## Lu4Te3S3 (space group Pm)
hybrid DFT (HSE06) results
remark: doubtful: the cell and its end members may not have kept one structure
energy of mixing ΔE_mix (reference states: Lu2Te3 and Lu2S3, both in space group P21/m): 32.77 meV atom⁻¹

## Zn7S5Te2 (space group R3m)
DFT (r2SCAN) results
electron band mass: 0.17 m0

## rhombohedral Sb2S3 (space group No. 166)
r2SCAN+D3(BJ) results
calculated bandgap energy: 0.56 eV
experiment: Sb2S3 (orthorhombic, Pnma): band gap = 1.7 eV (300 K)

## SrCd2F6 (space group P-31m)
vdW-DF3-opt2 results
C13: 51.68 GPa
C33: 50.94 GPa
C44: 30.10 GPa
Poisson's ratio (Voigt–Reuss–Hill average): 0.356
polycrystalline P-wave velocity: 4.170 km s⁻¹
transverse acoustic velocity v_T in polycrystalline form: 1.974 km s⁻¹

## monoclinic ordered Na0.5Li1.5SrS2 (space group No. 8), on the lattice of NaLi3Sr2Se4
DFT-LDA results
calculated minimum vertical band gap: 3.107 eV

## tetragonal Nb2MoPt (space group No. 123), on the lattice of Nb2MoCu
DFT (r2SCAN) results
calculated bandgap energy: 0.00 eV

## LaYRh2 (space group Pm)
hybrid DFT (HSE06) results
V/N: 22.2 Å³ per atom

## tetragonal Pt2CuGa (space group No. 123)
AM05 results
ΔH_f: -0.50 eV atom⁻¹

## chalcopyrite AgInS2 (space group No. 122), +4.5% shear strain between [100] and [001]
CHGNet 0.3.0 (machine-learned potential) results
lowest ω_opt(Γ) (< 0 if imaginary): 24.59 1/cm

## Ba3In2O5Se (space group P4/mmm)
DFT (r2SCAN) results
ΔH_f: -2.34 eV atom⁻¹

## orthorhombic ordered In0.25Ga0.75As (space group No. 38)
GFN1-xTB (tight binding) results
V/N: 24.3 Å³ per atom

## tetragonal LaPt2As2 (space group No. 139)
DFT (PBEsol) results
electron-phonon resistivity at 300 K: 27.6 uOhm cm

## tetragonal MoCu6Al (space group No. 123)
DFT (r2SCAN) results
calculated bandgap energy: 0.00 eV

## monoclinic ZnCd2O3 (space group No. 9)
SCAN+rVV10 results
remark: doubtful: it includes the strain energy of another functional's geometry
ΔH_f: -1.34 eV atom⁻¹

## hexagonal LaNi2Al3 (space group No. 191)
hybrid DFT (HSE06) results
remark: without LO-TO splitting
top zone-centre optical mode: 418 1/cm

## cubic RbK2P (space group No. 225)
BEEF-vdW results
lowest ω_opt(Γ) (< 0 if imaginary): 68.52 1/cm

## hexagonal LaCuSi (space group No. 194)
DFT (PBEsol) results
density: 6.155 g cm⁻³
mean nearest-neighbour (NN) spacing: 2.668 Å
lattice parameter a: 4.188 Å
cell length c: 8.189 Å
⟨d⟩ from the La site to its 12 NNs: 3.168 Å
experiment: a = 4.265, c = 8.154 Å (diffraction)

## rhombohedral InGa3P3Bi (space group No. 160)
DFT (r2SCAN) results
density of states within about 0.2 eV of the Fermi energy: 0.307 states/eV per atom

## trigonal InAl5AsSb5 (space group No. 156), at 6 GPa
hybrid DFT (HSE06) results
V/N: 26.7 Å³ per atom

## orthorhombic Rb2PdS2 (space group No. 71)
rMGGAC results
calculated bandgap energy: 1.61 eV

## L12 VIr3, at 6 GPa
hybrid DFT (HSE06) results
V/N: 13.4 Å³ per atom
experiment: VIr3 (Pm-3m) at ambient pressure: volume = 13.85 Å³/atom (diffraction)

## cubic CuAg3Br4 (space group No. 215)
DFT (PBEsol) results
V/N: 26.9 Å³ per atom

## rhombohedral ordered Ba0.5Sr0.5S0.5Te0.5 (space group No. 160)
DFT (PBEsol) results
V/N: 33.7 Å³ per atom

## Sn2Si3 (space group Imm2), at 6 GPa
DFT (r2SCAN) results
density of states within about 0.2 eV of the Fermi energy: 0.063 states/eV per atom

## Hf2As3S (space group P4mm)
revTPSS results
ΔH_f: -0.99 eV atom⁻¹

## tetragonal La2Pd2PNO2 (space group No. 99)
optPBE-vdW results
density of states within about 0.2 eV of the Fermi energy: 0.313 states/eV per atom

## Sr3Mn2O8 (space group R-3m)
hybrid DFT (HSE06) results
Γ-point frequency of the computational cell's topmost phonon branch: 898.2 1/cm
largest local magnetic moment (spin contribution): 1.619 μ_B

## cubic TaCo (space group No. 221), on the lattice of VCo
optB86b-vdW results
density of states within about 0.2 eV of the Fermi energy: 1.293 states/eV per atom
mean Fermi velocity ⟨v_F⟩: 4.263 10⁵ m/s
largest local magnetic moment (spin contribution): 0.000 μ_B

## beta-As2Te3 (space group No. 166), +0.8% biaxial strain in the (0001) plane
rVV10 results
strain-induced change in total energy: 0.846 meV atom⁻¹
average of the two in-plane principal stresses (tension taken as positive): 0.569 GPa

## tetragonal LaMnFeSn2 (space group No. 119)
PET-OMat-S (machine-learned potential) results
remark: not the ground state
ΔH_f: -0.22 eV atom⁻¹

## tetragonal PtZnAu2 (space group No. 139)
DFT (r2SCAN) results
density of states within about 0.4 eV of the Fermi energy: 0.296 states/eV per atom
Γ-point frequency of the computational cell's topmost phonon branch: 171.9 1/cm

## trigonal Mg2Zn4Se3Te3 (space group No. 156)
DFT (PBEsol) results
V/N: 26.5 Å³ per atom